DFT results

Within DFT-PBEsol, tetragonal VAgCd2 (P4/mmm) is found to have a density of states within about 0.4 eV of the Fermi level of 0.621 states/eV per atom and a largest spin moment on one atom of 2.517 μB.
orthorhombic NbW2MoS8 (Pmm2) (shear strain of +1.2% between the [001] and [100] directions) was studied in DFT-r2SCAN, where its density of states within about 0.4 eV of the Fermi level equals 0.264 states/eV per atom.
Within vdW-DF2, hexagonal Mo3VS8 (P-6m2) is found to have a density of states within about 0.4 eV of the Fermi level of 0.144 states/eV per atom, a spin polarisation near the Fermi level of -32.34 % and a largest spin moment on one atom of 1.066 μB.
Within DFT-PBEsol, tetragonal LuPt2Ge2 (I4/mmm) is found to have a density of states within about 0.4 eV of the Fermi level of 0.514 states/eV per atom and a highest zone-centre vibration of the computed cell of 294.8 cm⁻¹.
Within DFT-PBEsol, monoclinic La8Hg2Ag (C2/m) is found to have a density of states within about 0.4 eV of the Fermi level of 1.155 states/eV per atom.
Within DFT-PBEsol, monoclinic ZrTa7C4 (Pm) is found to have a density of states within about 0.4 eV of the Fermi level of 0.488 states/eV per atom.
Within MS0, Co2O (Pnnm) (on the lattice of Co2N) (remark: doubtful: the cell isn't fully relaxed) is found to have a density of states within about 0.4 eV of the Fermi level of 0.557 states/eV per atom, a spin polarisation near the Fermi level of -77.10 % and a largest spin moment on one atom of 2.001 μB.
hexagonal TiW2AlC2 (P63/mmc) was studied in DFT (LDA), where its density of states within about 0.4 eV of the Fermi level equals 0.413 states/eV per atom.
Within DFT-HSE06, CoIrAgAl3 (I4/mmm) is found to have a density of states within about 0.4 eV of the Fermi level of 0.205 states/eV per atom.
orthorhombic Sc3Hf2TaIr6 (Cmmm) was studied in optB88-vdW, where its density of states within about 0.4 eV of the Fermi level equals 0.697 states/eV per atom.
hexagonal Ni2Mo3O8 (P63mc) (+2% strain applied along the [0001] axis) was studied in DFT-r2SCAN (remark: doubtful: a label or description may not fit the structure that was computed), where its density of states within about 0.4 eV of the Fermi level equals 0.249 states/eV per atom, its spin polarisation near the Fermi level equals -68.95 %, its largest spin moment on one atom equals 1.652 μB, its energy relative to the unstrained cell equals 1.977 meV/atom and its uniaxial stress, positive in tension equals 3.285 GPa. Experiment gives unstrained Ni2Mo3O8 (hexagonal, polar honeycomb M2Mo3O8 type, P63mc) an ordered moment of 1.1 μB (single crystal, for Ni, 2 K, single-crystal neutron diffraction).
Within r²SCAN+rVV10, Ni10SnSiSe4 (Cmmm) (-2.4% uniaxial strain along [001], other dimensions held) is found to have a density of states within about 0.4 eV of the Fermi level of 0.556 states/eV per atom, an energy relative to the unstrained cell of 4.458 meV/atom and a uniaxial stress, positive in tension of -4.314 GPa.
Within HSE03, orthorhombic MnLi4Au (Cmmm) (remark: not the ground state) is found to have a density of states within about 0.4 eV of the Fermi level of 0.376 states/eV per atom and a largest spin moment on one atom of 4.525 μB.
Within DFT-PBEsol, Nb5WC3N3 (P3m1) (-2.25% biaxial strain in the (10-10) plane, other dimensions held) is found to have a density of states within about 0.4 eV of the Fermi level of 0.358 states/eV per atom, an energy relative to the unstrained cell of 30.36 meV/atom and a mean in-plane stress, positive in tension of -20.75 GPa.
tetragonal MnOsCo6Ga4 (I4/mmm) was studied in DFT-r2SCAN (remark: doubtful), where its density of states within about 0.4 eV of the Fermi level equals 0.751 states/eV per atom, its spin polarisation near the Fermi level equals -7.85 % and its largest spin moment on one atom equals 3.136 μB.
Within DFT-PBEsol, orthorhombic Sc8Ru6CoRh (Cmmm) is found to have a density of states within about 0.4 eV of the Fermi level of 0.783 states/eV per atom.
Within GAM, orthorhombic AlIn (Pmma) is found to have a density of states within about 0.4 eV of the Fermi level of 0.449 states/eV per atom.
C12H16Cl2AuN4O2 (P-1) was studied in DFT-r2SCAN (remark: doubtful: a missing or small moment may come from starting with too little spin, or none), where its density of states within about 0.4 eV of the Fermi level equals 0.074 states/eV per atom.
Within DFT-PBEsol, ZrTiIr4Cu2 (P4/mmm) (at 4 GPa) is found to have a density of states within about 0.4 eV of the Fermi level of 0.701 states/eV per atom.
L10 PtMn ((100) plane strained biaxially by +1%) was studied in AM05 (remark: doubtful: the run may have ended in a false, metastable or unconverged electronic or spin state), where its density of states within about 0.4 eV of the Fermi level equals 0.626 states/eV per atom.
monoclinic Ta2Nb2Cr6CoNi (P2/m) was studied in DFT (LDA), where its density of states within about 0.4 eV of the Fermi level equals 1.271 states/eV per atom.
Within DFT-PBEsol, monoclinic TaCoIrAl5 (P2) (Pmm2 ordering) is found to have a density of states within about 0.4 eV of the Fermi level of 0.484 states/eV per atom.
rhombohedral Zr2VAl3 (R-3m) (FM) was studied in r²SCAN+SOC, where its density of states within about 0.4 eV of the Fermi level equals 0.737 states/eV per atom, its largest spin moment on one atom equals 1.126 μB and its largest orbital moment on one atom, in size equals 0.036 μB.
trigonal Al9Y3N2 (P-3m1) (constrained to the Al9In3N2 lattice) was studied in MS-B86bl, where its density of states within about 0.4 eV of the Fermi level equals 0.426 states/eV per atom.